{"compound": "Ta12RhAuSb2", "space_group": "Pmm2", "system": "+0.8% biaxial strain in the (001) plane", "method": "PBEsol", "N(E) within ~0.4 eV of EF [states/eV per atom]": 0.835, "E(ε) − E(0) [meV/atom]": 3.125, "avg. in-plane stress (+ = tension) [GPa]": 3.450}
{"compound": "orthorhombic NiPd₈In₅", "space_group": "Amm2, orthorhombic", "system": "with the lattice vectors of NiAg₈In₅", "method": "SOGGA", "N(E) within ~0.4 eV of EF [states/eV per atom]": 0.593}
{"compound": "orthorhombic BeHgZnS₃", "space_group": "Imm2, orthorhombic", "method": "PBEsol", "cell volume per atom [Å3/atom]": 19.2}
{"compound": "cubic SrZrIrAl", "space_group": "F-43m, cubic", "method": "PBEsol", "elastic stiffness coefficient c44 [GPa]": 19.70, "ν_VRH": 0.394, "vL (polycrystal) [km s⁻¹]": 4.160, "polycrystalline transverse sound velocity [km s⁻¹]": 1.742, "elastic Debye temperature θD [K]": 220.0}
{"compound": "tetragonal Ta₈CoPd₃", "space_group": "P4/mmm, tetragonal", "method": "EAM (force field)", "remark": "doubtful: it relaxed to a cell whose proportions differ from the given one's by over 8%", "elastic stiffness coefficient c11 [GPa]": 297.9, "elastic stiffness coefficient c12 [GPa]": 32.64, "elastic stiffness coefficient c13 [GPa]": 145.8, "elastic stiffness coefficient c33 [GPa]": 219.4, "elastic stiffness coefficient c44 [GPa]": 53.19}
{"compound": "InGeP", "space_group": "R3m", "method": "PBEsol", "N(E) within ~0.2 eV of EF [states/eV per atom]": 0.295, "mean Fermi velocity ⟨vF⟩ [10⁵ m/s]": 8.800, "energy difference ΔE with respect to the P63mc phase [meV/atom]": 13.63}
{"compound": "trigonal Mo₃S₅Se", "space_group": "P3m1, trigonal", "method": "LDA", "remark": "doubtful: it includes the strain energy of another functional's geometry", "formation energy from the elements [eV atom⁻¹]": -1.03}
{"compound": "tetragonal Al₄NPAs₂", "space_group": "P-4m2, tetragonal", "method": "GFN1-xTB (tight binding)", "cell volume per atom [Å3/atom]": 18.7}
{"compound": "tetragonal Ba₂ScTaO₆", "space_group": "P4/mmm, tetragonal", "method": "LDA", "remark": "doubtful: it includes the strain energy of another functional's geometry", "formation energy from the elements [eV atom⁻¹]": -3.51}
{"compound": "rhombohedral KTlInTiCl₆", "space_group": "R3, rhombohedral", "system": "+2% biaxial (11-20) strain at constant perpendicular cell length", "method": "HSE06", "average nearest-neighbor distance [Å]": 2.672, "shortest K–neighbor distance in the first coordination shell [Å]": 3.240, "maximum first-shell K–neighbour separation r_max [Å]": 3.306}
{"compound": "monoclinic La₂Pd₂Au₃", "space_group": "C2/m, monoclinic", "method": "r²SCAN", "N(E) within ~0.2 eV of EF [states/eV per atom]": 0.414}
{"compound": "C8H8ClNO6", "space_group": "P-1", "system": "at 6 GPa", "method": "PET-MAD-S 1.6+D3(BJ) (machine-learned potential)", "cell volume per atom [Å3/atom]": 8.0, "measured": "C8H8ClNO6 (P-1) at ambient pressure: volume = 10.37 Å³/atom (223 K, diffraction)"}
{"compound": "rhombohedral Sc₂InTe", "space_group": "R-3m, rhombohedral", "method": "PBEsol", "cell volume per atom [Å3/atom]": 24.2}
{"compound": "tetragonal Ba₂AgSbO₆", "space_group": "I4/m, tetragonal", "system": "uniaxial strain ε = -1.2% along [001]", "method": "PBEsol", "remark": "doubtful: two programs disagree under PBEsol", "direction-averaged hole mass mh (harmonic mean) [m₀]": 2.248}
{"compound": "trigonal Sc₂Ti₃N₄", "space_group": "P-3m1, trigonal", "system": "under biaxial strain of +1% in the (0001) plane", "method": "LDA", "N(E) within ~0.2 eV of EF [states/eV per atom]": 0.480}
{"compound": "monoclinic In₂Ga₃P₄As", "space_group": "Cm, monoclinic", "system": "under an applied pressure of 6 GPa", "method": "HSE06", "calculated smallest direct gap [eV]": 2.173}
{"compound": "hexagonal CaCdPH", "space_group": "P6₃mc, hexagonal", "method": "r²SCAN", "cell volume per atom [Å3/atom]": 19.1}
{"compound": "Sc2TiO", "space_group": "P63/mmc", "method": "HSE06", "N(E) within ~0.2 eV of EF [states/eV per atom]": 0.550}
{"compound": "rhombohedral Ti₃CrB₄", "space_group": "R-3m, rhombohedral", "method": "LDA", "N(E) within ~0.2 eV of EF [states/eV per atom]": 0.417}
{"compound": "WNb2S4Se2", "space_group": "P3m1", "system": "+4.5% biaxial strain in the (0001) plane", "method": "GFN1-xTB (tight binding)", "remark": "doubtful: it relaxed to a cell whose proportions differ from the given one's by over 8%", "N(E) within ~0.2 eV of EF [states/eV per atom]": 1.103, "E(ε) − E(0) [meV/atom]": 32.44, "avg. in-plane stress (+ = tension) [GPa]": 5.993}
{"compound": "orthorhombic Mg₃MnO₄", "space_group": "Pmmm, orthorhombic", "system": "under biaxial strain of -1.6% in the (010) plane", "method": "LDA", "cell volume per atom [Å3/atom]": 9.1}
{"compound": "AgCu3Al3", "space_group": "R3m", "method": "SevenNet-l3i5 (machine-learned potential)", "B0 [GPa]": 123}
{"compound": "Pd2AsTe3", "space_group": "P-3m1", "method": "rev-vdW-DF2", "formation energy from the elements [eV atom⁻¹]": -0.26}
{"compound": "hexagonal SrPtCu₄", "space_group": "P-6m2, hexagonal", "method": "LDA", "remark": "doubtful: it includes the strain energy of another functional's geometry", "formation energy from the elements [eV atom⁻¹]": -0.22}